DFT results

[GW (G₀W₀@PBE)] trigonal CuAgCl₂ in P3m1, +3.6% equibiaxial strain in (0001): calculated direct gap Eg,dir = 1.226 eV
[PBE0@PBE] rhombohedral Al₂BiLaO₆ in R32: calculated direct gap Eg,dir = 4.633 eV
[GW (G₀W₀@PBE)] Ga3AlP3As in Cm, +3% uniaxial strain along [010], other dimensions held: calculated direct gap Eg,dir = 2.066 eV
[GW (G₀W₀@PBE)] cubic TiGe in F4̄3m (remark: doubtful: the step to a band edge, which was taken from another method's bands, may not hold here): calculated direct gap Eg,dir = 0.441 eV
[PBE0] cubic lead titanium oxide in Pm3̄m, 8 GPa: calculated direct gap Eg,dir = 3.371 eV
[GW (G₀W₀@PBE)] GaAl2As3 in P3m1: calculated direct gap Eg,dir = 1.682 eV
[HSEsol] BiSbTe3, sheet: calculated direct gap Eg,dir = 1.345 eV
[HSE06] monoclinic H₄CoO₂BrCl in Cm, AFM stacking of FM (010) layers: calculated direct gap Eg,dir = 4.310 eV, largest local magnetic moment (spin contribution) = 2.706 μB
[PBEsol] Al3P2Sb in P3m1 (remark: doubtful: the gap is so narrow that the bands may be crossed or inverted): calculated direct gap Eg,dir = 0.694 eV
[HSE06] HfTiZr2S8 in C2/m: calculated direct gap Eg,dir = 0.879 eV
[HSE06@PBE] orthorhombic potassium plumbate in Cmcm: calculated direct gap Eg,dir = 2.675 eV
[PBE] 2H-silicon carbide, -1% equibiaxial strain in (0001): calculated direct gap Eg,dir = 4.082 eV; vs lab value: unstrained SiC (3C, F-43m): smallest direct gap 6.0 eV (298 K)
[HSE06@PBE] tetragonal MgGeO₂ in P4mm, 3 GPa: calculated direct gap Eg,dir = 2.397 eV
[HSE06@PBE] rhombohedral indium sulphide in R3̄m, +1.5% equibiaxial strain in (0001): calculated direct gap Eg,dir = 1.762 eV; vs lab value: unstrained In2S3 (β, I41/amd): smallest direct gap 2.03 eV (300 K, optical)
[LDA] monoclinic titanium trisulfide in P2₁/m (remark: doubtful: the gap is so narrow that the bands may be crossed or inverted): calculated direct gap Eg,dir = 0.207 eV; vs lab value: optical gap 1.0 eV (rounded literature value)
[HSE06@PBE] HfO2 in Pca21, -0.5% uniaxial strain along [100]: calculated direct gap Eg,dir = 6.530 eV; vs lab value: unstrained HfO2 (phase not stated): smallest direct gap 5.9 eV
[HSE06@PBE] monoclinic ordered GeS₀.₂₅Se₀.₇₅ in Pm, (001) plane strained biaxially by +1%, remaining dimensions unchanged: calculated direct gap Eg,dir = 1.616 eV
[GW (G₀W₀@PBE)] cubic magnesia in Fm3̄m, +0.8% equibiaxial strain in (001): calculated direct gap Eg,dir = 7.073 eV; vs lab value: unstrained MgO (rock-salt, Fm-3m): band gap 7.8 eV (approximate)
[HSE06] trigonal ZnCdSrAs₂ in P3m1, +1% equibiaxial strain in (0001): calculated direct gap Eg,dir = 0.867 eV
[GW (G₀W₀@LDA)] rock-salt RbF in Fm-3m, -3% biaxial strain in the (110) plane: calculated direct gap Eg,dir = 9.256 eV; vs lab value: unstrained RbF (Fm-3m): band gap 10.3 eV
[GFN1-xTB (tight binding)] rock-salt silver(I) chloride, +1.5% equibiaxial strain in (110): calculated direct gap Eg,dir = 3.113 eV; vs lab value: unstrained AgCl (Fm-3m): smallest direct gap 5.1 eV (roughly, at an unstated temperature, from the absorption edge)
[PBEsol] rhombohedral germanium monotelluride, (0001) plane strained biaxially by -2.4%, remaining dimensions unchanged (remark: doubtful: the gap is so narrow that the bands may be crossed or inverted): calculated direct gap Eg,dir = 0.282 eV
[GW (G₀W₀@PBE)] Y2O3 in P-3m1, on the lattice of La2O3: calculated direct gap Eg,dir = 4.819 eV; vs lab value: unstrained Y2O3 (Ia-3): band gap 5.6 eV (approximate)
[r2SCAN0] YAl3Ga2N6 in P3m1: calculated direct gap Eg,dir = 3.224 eV
[PBEsol] Zr3Ge3N8 in R3: calculated direct gap Eg,dir = 2.333 eV
[HSE06@PBE] SnSb2S2Te2, sheet, +1% biaxial strain in its plane: calculated direct gap Eg,dir = 0.603 eV
[r²SCAN] monoclinic ordered PbS₀.₅Se₀.₅ in P2/m, (010) plane strained biaxially by +2%, remaining dimensions unchanged: calculated direct gap Eg,dir = 0.654 eV; vs lab value: unstrained PbS0.5Se0.5 (alloy, Fm-3m): band gap 0.33 eV (300 K)
[GW (G₀W₀@PBEsol)] tetragonal GeTi₃O₈ in P4̄m2, constrained to the HfTi₃O₈ lattice: calculated direct gap Eg,dir = 3.798 eV
[PBE] LaSnScTiO6 in F-43m, on the lattice of LaSnAlTiO6: calculated direct gap Eg,dir = 2.335 eV
[PBE0@PBE] hexagonal silicon dioxide in P6₂22, +1% equibiaxial strain in (0001): calculated direct gap Eg,dir = 8.428 eV; vs lab value: unstrained SiO2 (P42/mnm): optical gap 8.75 eV (single crystal, 290 K, optical absorption threshold)
[PBEsol+D3(BJ)] beta-tetrabromosilane, 1.5 GPa: calculated direct gap Eg,dir = 4.133 eV
[B3PW91] α-cesium chloride, -0.75% equibiaxial strain in (111): calculated direct gap Eg,dir = 7.173 eV; vs lab value: unstrained CsCl (Pm-3m): band gap 8.3 eV